DFT results

Calculations on Mg2GeSiO6 (R3) (-2.4% biaxial strain in the (0001) plane) with HSE06@PBE yield a computed smallest direct gap of 7.065 eV.

With DFT-r2SCAN, we obtain for ordered Sn$_{0.5}$Si$_{0.5}$O$_2$ (I4$_1$md) a CBM effective mass of 0.30 m0.

Calculations on Ta3WC4 (C2/m) (+3% biaxial strain in the (001) plane) with DFT-r2SCAN yield a V/N of 11 Å³ per atom.

Measurements on SnO2 (tetragonal, P42/mnm) find a band gap of 3.6 eV. Calculations on SnO$_2$ (C222$_1$) with DFT-PBE yield a computed energy band gap of 2.0 eV.

With CHGNet 0.3.0 (machine-learned potential), we obtain for fergusonite NbLaO$_4$ (C2/c) (+3% biaxial strain in the (001) plane) an E$_{strain}$ of 3.581 meV/atom and a direction-averaged in-plane stress σ$_{ip}$ (positive for tension) of 0.650 GPa.

With PET-OMat-S (machine-learned potential), we obtain for NaTiNCl (R3m) (remark: without LO-TO splitting) a highest optical phonon frequency at Γ of 430 cm^-1.

With DFT-PBEsol, we obtain for a sheet of WTe2 a computed energy band gap of 1.2 eV.

Calculations on InGaO3 (R32) (-1.5% biaxial strain in the (11-20) plane, other dimensions held) with PET-OMAD-S (machine-learned potential) yield an E$_{strain}$ of 6.531 meV/atom and a direction-averaged in-plane stress σ$_{ip}$ (positive for tension) of -6.433 GPa.

With DFT-HSE06, we obtain for In$_2$BP$_3$ (P3m1) a computed energy band gap of 0.5 eV.

Calculations on BiSbSeTe$_2$ (R3m) with PET-OMat-S+D3(BJ) (machine-learned potential) yield a bulk modulus B of 44 GPa.

Calculations on Ni$_3$CoSi$_8$ (R-3m) (+2.25% shear strain between [1-100] and [11-20]) with GFN1-xTB (tight binding) yield an E$_{strain}$ of 0.602 meV/atom and a shear component of the stress tensor of 0.583 GPa.

Calculations on ordered PtGe$_{0.375}$Si$_{0.625}$ (Pm) (-1% uniaxial strain along [100]) with DFT-r2SCAN yield a density of states within about 0.4 eV of the Fermi energy of 0.260 states/eV per atom, an E$_{strain}$ of 0.883 meV/atom and a uniaxial normal stress (compression negative) of -1.935 GPa.

Calculations on ordered W$_{0.75}$Mo$_{0.25}$O$_3$ (Pmm2) with DFT-PBEsol (remark: doubtful) yield a CBM effective mass of 0.23 m0.

With RPBE, we obtain for ordered In$_{1.5}$Al$_{0.5}$O$_3$ (R3) (remark: doubtful) a hole effective mass (harmonic mean over directions) of 2.432 m0.

With LAK, we obtain for Nb2CN (R-3m) a density of states within about 0.4 eV of the Fermi energy of 0.289 states/eV per atom.

With DFT-PBE, we obtain for InGa5P6 (Cm) (-1.5% biaxial strain in the (001) plane) (remark: without LO-TO splitting) a highest optical phonon frequency at Γ of 375 cm^-1.

Calculations on In$_2$B$_2$SbP$_3$ (Fmm2) with PET-OMat-S (machine-learned potential) yield a frequency of the lowest Γ-point optical mode (negative values denote imaginary frequencies) of 50.04 cm^-1.

With DFT-PBEsol, we obtain for Tl2Ga2SeTe3 (Cmmm) a volumetric mass density of 7.347 g/cm^3, a mean NN distance of 2.759 Å, a lattice parameter a of 11.61 Å, a lattice constant b of 11.78 Å and a cell parameter along the c axis of 6.678 Å.

Calculations on AuAl5S8 (F-43m) with AM05 yield a bulk modulus B of 91 GPa.

Calculations on Ba2LiScO4 (P4/mmm) (-1% biaxial strain in the (001) plane) with DFT-HSE06 yield a computed energy band gap of 3.1 eV.

Calculations on ordered WSe$_{0.5}$Te$_{1.5}$ (P3m1) (-0.8% biaxial strain in the (0001) plane) with PBE+D3(BJ) (remark: without LO-TO splitting) yield a highest optical phonon frequency at Γ of 276 cm^-1.

Calculations on ordered Hf$_{0.5}$Zr$_{0.5}$N (Pmmn) (-2% biaxial strain in the (001) plane) with DFT-r2SCAN yield a computed energy band gap of 0.0 eV.

As measured, CoFe0.5Al0.5 (Pm-3m) has an ordered moment of 2.68 μB (film, 10 nm, for Fe, 300 K, XMCD sum rules). Calculations on Co2FeAl (Fm-3m) with DFT (LDA) yield a density of states within about 0.2 eV of the Fermi energy of 0.375 states/eV per atom, an average electron speed at the Fermi level of 4.790 10⁵ m/s, a spin polarization near the Fermi level of 21.36 % and a maximum atom-resolved spin moment of 2.628 μ_B.

When unstrained C (phase not stated) is measured, the density is 3.5 g/cm³ (293 K, higher of two allotrope values). With DFT-r2SCAN, we obtain for C (Ia-3) (-1.2% biaxial strain in the (110) plane) a volumetric mass density of 3.650 g/cm^3, a mean NN distance of 1.445 Å, a shortest C–X distance (X in the first shell) of 1.441 Å, a distance from C to its farthest first-shell neighbor of 1.635 Å and an ε$_⊥$ (normal to the (110) plane) of 0.112 %.